Calculated properties

SevenNet-l3i5 (machine-learned potential) gives aluminium tantalate (space group P1, #1) a relative energy vs. Cmc21 ordering of -122.7 meV per atom.

r2SCAN meta-GGA gives Cs$_2$MnVF$_8$ (space group P2/c, #13) a maximum local spin moment of 3.850 μB.

DFT-LDA gives SnMoTe$_4$ (space group P-6m2, #187) a density of states N(E) averaged over approximately E$_F$ ± 0.2 eV of 0.400 states/eV per atom.

optB88-vdW predicts that ordered Zr$_{0.5}$Ti$_{0.5}$S$_2$ (space group P-3m1, #164) has a volume per atom of 21.0 A^3/atom.

MACE-MPA-0 (machine-learned potential) predicts that a sheet of NbSe2 (+1.2% biaxial strain in its plane) has an energy difference ΔE with respect to the unstrained lattice of 2.864 meV per atom and a mean normal membrane stress (tension positive) of 1.079 N/m.

r2SCAN meta-GGA predicts that ordered InP$_{0.5}$As$_{0.25}$Sb$_{0.25}$ (space group I-42m, #121) has a volume per atom of 28.6 A^3/atom.

PET-OMat-S (machine-learned potential) predicts that Ba2NiB6O12 (space group R-3) has a shear modulus (VRH average) of 35.02 GPa, a Hill Young's modulus E$_H$ of 88.38 GPa, a c$_{11}$ of 167.6 GPa, a c$_{12}$ of 40.57 GPa, a c$_{13}$ of 29.17 GPa and a c$_{33}$ of 72.19 GPa.

Experiment gives ZnS (P63mc) a bulk modulus of 76 GPa (single crystal). PBEsol+D3 gives wurtzite zinc sulphide a K$_0$ of 94 GPa.

SevenNet-l3i5 (machine-learned potential) gives CuIn$_2$Sn$_2$ (space group C2/c, #15) (-1% equibiaxial strain in (100)) a volume per atom of 24.1 A^3/atom.

MACE-MPA-0 (machine-learned potential) gives ordered Rb$_3$Ga$_{0.5}$Al$_{0.5}$O$_3$ (space group Cm, #8) (-1.2% equibiaxial strain in (001)) an energy difference ΔE with respect to the unstrained lattice of 0.799 meV per atom and a mean in-plane normal stress in the tension-positive convention of -0.511 GPa.

PET-OMAD-S (machine-learned potential) predicts that Ta$_3$MoVC$_5$ (space group R3m, #160) (remark: without LO-TO splitting) has a highest optical phonon frequency at Γ of 695 1/cm.

DFT (PBEsol) gives ordered Si$_{0.5}$Ge$_{0.5}$ (space group P3m1, #156) a harmonic average of the effective mass of holes over crystal directions of 0.120 m_e.

HSE06@PBE predicts that Zn$_2$HfSiO$_6$ (space group R3, #146) (4 GPa) has a calculated band gap E$_g$ of 5.52 eV.

DFT (PBEsol) gives magnesium tin nitride (space group P-6m2, #187) (remark: doubtful) a density of states N(E) averaged over approximately E$_F$ ± 0.2 eV of 0.036 states/eV per atom.

AM05 predicts that Al3As2Sb (space group I-4m2) (-0.75% uniaxial strain along [001]) has a volume per atom of 25.0 A^3/atom.

As measured, unstrained C (diamond, Fd-3m) has a highest zone-centre phonon of 1331 cm⁻¹ (Raman). r²SCAN+D3(BJ) predicts that cubic diamond (carbon) (-1% equibiaxial strain in (111)) (remark: without LO-TO splitting) has a highest optical phonon frequency at Γ of 1366 1/cm.

DFT-LDA predicts that In$_5$GaP$_6$ (space group Pm, #6) has a harmonic average of the effective mass of holes over crystal directions of 0.126 m_e.

HSE06@PBE predicts that NaH$_2$OCl (space group Cmcm, #63) (3 GPa) has a calculated lowest direct bandgap of 7.045 eV.

DFT (PBEsol) predicts that ordered Hf$_{0.25}$Zr$_{0.25}$Ti$_{0.5}$O$_2$ (space group Pm, #6) has a volume per atom of 18.3 A^3/atom.

When unstrained LaNbO4 (monoclinic, C2/c) is measured, the density is 5.906 g/cm³ (powder, X-ray density, XRD unit cell). DFT (PBE) gives t-lanthanum niobate (+1% equibiaxial strain in (001)) an a of 5.483 angstrom, a c lattice constant of 11.62 angstrom, a mass density of 5.623 g/cm^3, a mean nearest-neighbor separation of 1.985 angstrom, a minimum distance from O to its nearest neighbors of 1.878 angstrom and a longest O bond length in the first coordination shell of 1.878 angstrom.

r2SCAN meta-GGA gives Ga3PAsSb (space group Imm2) an enthalpy of formation of -0.35 eV/atom.

PBE+U predicts that CsRbMnHgF$_6$ (space group I-4m2, #119) has a net magnetic moment μ of 0.50 μ_B/atom.

PBE+D3(BJ) predicts that cinnabar-type cadmium telluride (+0.75% equibiaxial strain in (0001)) has an energy difference ΔE with respect to the unstrained lattice of 0.396 meV per atom and a mean in-plane normal stress in the tension-positive convention of 0.294 GPa.

DFT (PBEsol) predicts that ordered LiTa$_{0.5}$Nb$_{0.5}$O$_3$ (space group R3, #146) (+0.75% equibiaxial strain in (10-10)) has a volume per atom of 11.2 A^3/atom.